Compound, Symmetry, Case, Method, Volume [A^3/atom], experiment
wurtzite BP, P63mc, -2.4% uniaxial strain along [0001], DFT (PBEsol), 11.3, unstrained BP (F-43m): volume = 11.77 Å³/atom (diffraction)
ZnRuGa, Cmcm, -, DFT (PBEsol), 13.7, -
α-O2Pt, P63mc, -2% biaxial strain in the (0001) plane, rev-vdW-DF2, 11.8, -
Cu2HfRb2S4, C222, -, r2SCAN+SOC, 24.2, -